DFT results

Formula  Space group  Case  Functional  Remark  Calculated band gap [eV]  experiment
monoclinic As$_{2}$MgNi$_{5}$  C2/m, no. 12  -  HSE03  -  0.00  -
Ti3NiAgAl  I4/mmm  -  GAM  -  0.00  -
tetragonal Nb$_{3}$Pd$_{2}$(101) surface  I4/mmm, no. 139  5.5 Å thick layer  HSE06 hybrid DFT  -  0.00  -
tetragonal ordered Mg$_{0.5}$Cd$_{0.25}$Zn$_{0.25}$Se(100) surface  I-42m, no. 121  5.9 Å thick layer  HSE06 hybrid DFT  -  1.71  -
tetragonal CuGe$_{2}$SrZn(100) surface  P4/nmm, no. 129  6.4 Å thick layer  HSE03  -  0.00  -
tetragonal AuNbTa  P4/nmm, no. 129  -  HSE06 hybrid DFT  -  0.00  -
SrYSe2F  P4/nmm  (100) surface, 4.1 Å film  HISS  -  2.72  -
tetragonal AlNbRu$_{2}$(110) surface  P4/mmm, no. 123  8.7 Å thick layer  r²SCAN+rVV10  -  0.00  -
tetragonal PbS$_{5}$Sr$_{4}$(100) surface  I4/mmm, no. 139  6.3 Å thick layer  HISS  -  0.74  -
bct Sn(001) surface  I4/mmm, no. 139  11.8 Å thick layer  WC  -  0.00  bulk Sn (Fd-3m): band gap = 0 eV (at an unstated temperature)
hexagonal BaZn  P6$_{3}$/mmc, no. 194  -  r2SCAN meta-GGA  -  0.00  -
Ni2InGa2  P-3m1  (10-10) surface, 11.0 Å film  mBEEF  -  0.00  -
orthorhombic CdTe(001) surface  Pnma, no. 62  7.7 Å thick layer  r2SCAN meta-GGA  doubtful: the cells may differ in a second way, such as a distortion that only some of them made, so their differences needn't come from the stated change  1.88  bulk CdTe (F-43m): band gap = 1.5 eV (bulk)
monoclinic GeLi$_{2}$S$_{4}$Zn  C2, no. 5  -  HSE06 hybrid DFT  -  3.89  GeLi2S4Zn (α, orthorhombic): band gap = 4.07 eV
monoclinic Hf$_{2}$S$_{8}$SnZr  C2/m, no. 12  nanosheet, 1-layer  DFT-LDA  -  0.82  -
monoclinic Cr$_{2}$F$_{8}$MnZn(100) surface  C2/m, no. 12  10.2 Å thick layer  HISS  not the ground state  1.94  -